DFT results

According to r²SCAN, Mo3RuIrPt in Amm2 has a V/N of 14.9 A^3/atom.
At the PBEsol level, NaPb$_4$Ta$_3$O$_{12}$ in Im$\bar{3}$m shows a formation enthalpy of -2.07 eV/atom.
According to PBEsol, Zr$_4$MoN$_4$ in I4/m has a V/N of 12.5 A^3/atom.
At the HSE06 level, C$_7$H$_{10}$Se$_5$ in P1 shows a theoretical direct band gap of 2.468 eV and a directionally averaged hole effective mass (harmonic mean) of 1.892 m₀.
According to r2SCAN+D3(BJ), TlOBr in Pmmn (using the TlOCl cell parameters) has a K$_0$ of 61 GPa.
At the r²SCAN level, Mn$_2$FeSn$_3$ in Cmmm (remark: doubtful) shows a V/N of 19.5 A^3/atom.
At the PBEsol+U level, ScNi$_4$In in F$\bar{4}$3m shows a V/N of 13.1 A^3/atom.
At the r²SCAN level, BaSr$_3$O$_4$ in Pm$\bar{3}$m shows a V/N of 18.3 A^3/atom.
According to PBEsol, Y$_3$Sc$_3$RhPbSi in P$\bar{6}$ (-3.6% (0001) biaxial strain) has a theoretical VBM–CBM gap of 0.00 eV.
At the BEEF-vdW level, NaHoO$_2$ in R$\bar{3}$m shows a maximum local spin moment of 3.817 μ_B.
According to MACE-MPA-0 (machine-learned potential), La2Pd2AlInGa4 in Pmm2 has a V/N of 21.2 A^3/atom.
According to SevenNet-l3i5+D3(BJ) (machine-learned potential), LiO$_2$I in P4$_2$/ncm has a formation enthalpy of -1.11 eV/atom.
At the LDA+U level, KFeO$_6$I in P312 (under 5 GPa) (remark: doubtful: it relaxed to a cell whose proportions differ from the given one's by over 8%) shows a V/N of 13.2 A^3/atom.
According to r²SCAN, AgSn$_2$InTe$_4$ in Cmmm has a crystallographic density D$_x$ of 6.819 g/cm3 and an average nearest-neighbor distance of 3.068 Å.
At the HSE06 level, Gd$_4$BiSbC$_4$ in P4/mmm shows a V/N of 20.7 A^3/atom.
According to PBEsol, Ca$_2$Au$_4$GaGe$_3$ in P$\bar{4}$m2 has a formation enthalpy of -0.52 eV/atom.
At the HSE06+D3(BJ) level, C$_{14}$H$_{10}$Ga$_2$Cl$_4$O$_4$ in P$\bar{1}$ shows a V/N of 13.3 A^3/atom.
At the PET-OMat-S (machine-learned potential) level, Ti$_3$Rh$_4$Ni in P4/mmm shows a G$_{VRH}$ of 56.81 GPa, a Young's modulus (Voigt–Reuss–Hill average) of 154.8 GPa, a second-order elastic constant C$_{11}$ of 248.7 GPa, a second-order elastic constant C$_{12}$ of 136.4 GPa, a second-order elastic constant C$_{13}$ of 172.6 GPa and a second-order elastic constant C$_{33}$ of 232.8 GPa.
According to PBEsol, zirconium titanate (ZrTiO$_4$) in P2$_1$ (sheared by +3.38% between the [010] and [001] axes) has an E$_{strain}$ of 3.140 meV per atom and a shear stress component of 2.899 GPa.
According to PBEsol, VPt$_3$ in P6$_3$/mmc (FM state) has a DOS near E$_F$ (about ±0.2 eV) of 1.140 states/eV per atom, a spin polarization ratio near the Fermi energy of 7.95 % and a maximum local spin moment of 0.484 μ_B. In experiments on VPt3 (phase not stated), the ordered moment is 1 μB (for V, 1.7 K, atomically ordered).
According to r²SCAN, half-Heusler MgCuSb in F-43m (+3% biaxial strain in the (001) plane) has a V/N of 20.4 A^3/atom. Experimentally, unstrained MgCuSb (F-43m) has a volume of 19.55 Å³/atom (diffraction).
According to PBEsol+U+SOC, SrPd$_5$ in F$\bar{4}$3m has a DOS near E$_F$ (about ±0.2 eV) of 0.746 states/eV per atom.
At the LDA (VWN) level, CrMn2Pt in Fm-3m (on the lattice of CrMn2Co) (remark: doubtful) shows a magnetic moment of 1.29 μ_B/atom.
At the r²SCAN level, MgY2Ni4Si3 in P-4m2 (+1.5% biaxial strain in the (110) plane, other dimensions held) shows a DOS near E$_F$ (about ±0.2 eV) of 0.633 states/eV per atom, an E$_{strain}$ of 5.873 meV per atom and an average in-plane stress (tensile positive) of 4.052 GPa.